Simulation summary

| Crystal | Space group | Case | Theory | V/N [Å³ per atom] | expt. |
|---|---|---|---|---|---|
| HfSiC2 | P3m1 | +0.5% uniaxial strain along [0001] | PBEsol | 13 | - |
| MgBiSbF12 | No. 1 | - | r2SCAN+D3(BJ) | 13 | - |
| CaHfO3 | R-3 | - | MS-PBEl | 14 | - |
| MoTi4C5 | I4/m | - | GFN1-xTB (tight binding) | 10 | - |
| CuAl3P2Se2 | No. 115 | - | r²SCAN | 21 | - |
| IrPTe | No. 198 | - | LDA | 18 | - |
| AsSeCl | No. 156 | under 2 GPa | rVV10 | 23 | - |
| Lu2WMo | No. 99 | - | PET-OMat-S (machine-learned potential) | 22 | - |
| AgCNS | No. 160 | - | MACE-MPA-0 (machine-learned potential) | 23 | AgCNS (C2/c): volume = 18.00 Å³/atom (293 K, diffraction) |
| BaMgPd2Cd2 | No. 164 | - | PET-OMAD-S (machine-learned potential) | 24 | - |
| BaAs2N | C2/m | - | PBEsol | 22 | - |
| Z-phase TaCrN | - | under biaxial strain of -0.5% in the (100) plane | MACE-MPA-0 (machine-learned potential) | 11 | - |
| Co4S3OCl4 | No. 156 | - | rVV10 | 17 | - |
| Cr3Rh | No. 221 | - | HSE06 | 12 | - |
| Zn4AsPN6 | No. 8 | - | HSE06 | 11 | - |
| HfMoSi | No. 69 | - | HSE06 | 16 | - |